Simulation summary

[PET-OMAD-S (machine-learned potential)] A15 Mo3Pt in Pm-3n: volume = 15.2 Å³/atom; vs experiment: volume = 15.50 Å³/atom (diffraction)